Computed values

crystal	symmetry	case	functional	remark	result	experiment
Al2Te2S	Cc	(010) surface	r2SCAN+rVV10	-	E_surf 0.5 J m⁻²	-
Mo2IrScO8	C2/m	-	r2SCAN+U	-	incompressibility 244 GPa	-
AlGa2Pt2 (01-11) surface	P-3m1	slab: large	RPBE	-	ΔE_O (RPBE) 0.62 eV; CO adsorption energy (RPBE) -0.65 eV; RPBE adsorption energy of O relative to that of CO 1.26 eV	-
ZnLi2Na2TeO6 (11-1) surface	C2/m	-	r²SCAN	-	E_surf 0.7 J m⁻²	-
mohite (SnCu2S3)	-	-	r²SCAN	-	crystal density 4.74 g/cm^3; E_hull (compound itself excluded from the hull) 19 meV atom⁻¹; cohesive energy of the solid 3.74 eV atom⁻¹; DOS(EF) 0.01 per eV per atom	density = 4.708 g/cm³ (monoclinic, X-ray density)
Fe7MoP8Se8	P1	-	r²SCAN	the magnetic order is undecided	magnetic moment 0.1 μ_B/atom	-
RaO	P6_3/mmc	-	HSE	-	calculated Eg 2.5 eV	-
CsGaSe2O8	C2/m	-	r2SCAN+rVV10	-	shear elastic modulus 25 GPa; Young's modulus 62 GPa	-
HfTe2	Fd-3m	-	r2SCAN+rVV10	-	crystal density 7.72 g/cm^3; E_hull (compound itself excluded from the hull) 21 meV atom⁻¹; cohesive energy of the solid 4.86 eV atom⁻¹; DOS(EF) 0.05 per eV per atom	-
RhIr3P2	I41md	-	r²SCAN	-	crystal density 14.50 g/cm^3; E_hull (compound itself excluded from the hull) 1 meV atom⁻¹; cohesive energy of the solid 6.17 eV atom⁻¹; DOS(EF) 0.27 per eV per atom	-
bixbyite Y2O3	-	-	r2SCAN+rVV10	-	incompressibility 152 GPa	bulk modulus = 145 GPa
Zn5Cs2Te6	P-4m2	-	r2SCAN+rVV10	-	magnetic moment 0.0 μ_B/atom	-
BeSrS2	I-42d	vacant sulfur site	the study of a defect in DD-RSH-CAM (in r2SCAN's lattice)	-	anion vacancy donor level below the conduction band minimum (DD-RSH-CAM) 1.63 eV; deepest defect level from the nearest band edge (DD-RSH-CAM) 1.71 eV	-
MoGaAg11As3Se16	Pm	-	r2SCAN+rVV10	-	calculated Eg 0.0 eV	-
FeGd2N3	Immm	-	r²SCAN	-	crystal density 8.75 g/cm^3; E_hull (compound itself excluded from the hull) -69 meV atom⁻¹; cohesive energy of the solid 5.82 eV atom⁻¹	-
BaKTeF	P4/nmm	-	HSE	-	calculated lowest direct bandgap 2.94 eV; bandgap calculated with spin–orbit coupling (SOC) 2.68 eV	-
gamma-In2Se3	P6_1	-	r2SCAN+rVV10	-	V/N 29 Å³ per atom	volume = 28.22 Å³/atom (diffraction)
TcNa2N	Immm	-	r²SCAN	-	V/N 18 Å³ per atom	-
KLiAu	P4/nmm	-	r²SCAN	-	crystal density 4.98 g/cm^3; E_hull (compound itself excluded from the hull) 57 meV atom⁻¹; cohesive energy of the solid 2.25 eV atom⁻¹; DOS(EF) 0.47 per eV per atom	-
AlYLiPN4	I-4	-	an estimate of Ce³⁺'s light (PBEsol ΔSCF and a learned potential's force constants)	-	estimated Ce³⁺ Stokes shift 0.17 eV; est. emission FWHM per band (Ce³⁺ doublet, 300 K) 171 meV	-
WTi4Ge3	I4/mcm	-	r²SCAN	-	mean formation energy of a set of vacancies 2.05 eV	-
Zr2GaAsSeS	P-4m2	-	r²SCAN	-	V/N 19 Å³ per atom	-
Ti2MnLaO6 (211) surface	P4_2/nmc	-	r²SCAN	-	E_surf 1.4 J m⁻²	-
ZnAgTlSiS4	I-4	-	HSE	-	calculated Eg 2.4 eV	-
Sb3AsN26	P-1	-	G0W0 with spin-orbit coupling	-	calculated Eg 3.0 eV	-
Cd2BaAs2	I4/mmm	-	r2SCAN+rVV10	-	E_form -0.7 eV atom⁻¹	-
ZnNiY2	Amm2	-	r²SCAN	-	E_form -0.3 eV atom⁻¹	-
Mg6Se5S	C2/m	-	HSE	-	V/N 20 Å³ per atom	-
Cu24PtZr6Li5	P-4m2	-	GGA-PBEsol	-	shear elastic modulus 59 GPa; Young's modulus 154 GPa	-
CdMgCa3O5	P3m1	-	a search for surface states (r2SCAN)	a learned potential puts a cut that couldn't be used 0.39 J/m² lower	semilocal-DFT surface bandgap 1.87 eV	-
Zn17Rb12GeS24	C2	lithium dopant on a zinc site	the study of a defect (r2SCAN, against HSE06's band edges, with one trapped carrier's self-interaction removed)	-	dopant E_form (mid-gap Fermi level) -0.52 eV	-
Li2V7Si4S16	P1	gap: HSE06, wavelength: 589, thickness: 500	r2SCAN+rVV10	-	calculated Kane energy at the minimum direct band gap 0.00 eV	-